DFT results

willemite-II Si$_{3}$N$_{4}$, Se$_\text{N}$ defect, substitution level 1/16 | DFT-PBE (remark: doubtful) | total spin magnetic moment of the cell 0.481 μ_B | maximum local spin moment 0.024 μ_B
sphalerite (ZnS), (110) face, film 11.4 angstroms in thickness | DFT-PBEsol | EA 3.67 eV; vs lab value: electron affinity = 3.8 eV ((110) face, photoemission ionisation energy minus band gap)
SnHfS$_{2}$SeTe, 2D form | LAK (remark: doubtful) | work function φ 5.23 eV
MgSb$_{2}$(010) (P2$_{1}$/m, No. 11), film 6.0 angstroms in thickness | optB88-vdW | calculated band gap 0.00 eV
zircon-type ScAsO$_{4}$ (I4$_{1}$/amd, No. 141) | DFT-r2SCAN | calculated band gap 4.14 eV
chalcopyrite CdGeAs$_{2}$(110) (I$\bar{4}$2d, No. 122), film 8.4 angstroms in thickness | r2SCAN+D3(BJ)-ATM | calculated E$_{g}$ (direct) 1.039 eV; vs lab value: bulk CdGeAs2 (I-42d): band gap = 0.53 eV (0 K)
Nb$_{2}$MgO$_{6}$ (P$\bar{4}$2$_{1}$m, No. 113) | SevenNet-l3i5 (machine-learned potential) | enthalpy of formation -2.60 eV/atom; vs lab value: Nb2MgO6 (Pbcn): formation enthalpy = -2576 kJ/mol (powder, DSC heat of reaction of MgO with Nb2O5)
ZnMgO$_{2}$ (P3m1, No. 156), O$_\text{i}^{×}$ defect, supercell of 36 atoms | DFT-PBEsol | maximum displacement of a host atom from its unrelaxed position 0.804 Å
Mg$_{2}$SrAs$_{2}$ (P$\bar{3}$m1, No. 164), with -3% equibiaxial strain parallel to (0001) in the ordered crystal's frame | PBE0 | calculated widest gap in the density of states around E$_{F}$ 2.635 eV | calculated highest occupied to lowest unoccupied eigenvalue gap 2.635 eV
HfNbW2C3 (R3m), Mo substituting for Nb, 1 in 4 | DFT (LDA) (remark: doubtful: it includes the strain energy of another functional's geometry) | ΔE$_{sub}$ 0.57 eV
SnAgAu$_{2}$(11$\bar{2}$0) (P$\bar{6}$m2, No. 187), film 8.4 angstroms in thickness | rev-vdW-DF2 (remark: doubtful: it includes the strain energy of another functional's geometry) | surface energy per unit area 0.60 J/m^2
ilmenite NbLiO$_{3}$, Pb$_\text{Li}$ defect, substitution level 1/8 | DFT (LDA) (remark: doubtful: it includes the strain energy of another functional's geometry) | ΔE$_{sub}$ 4.22 eV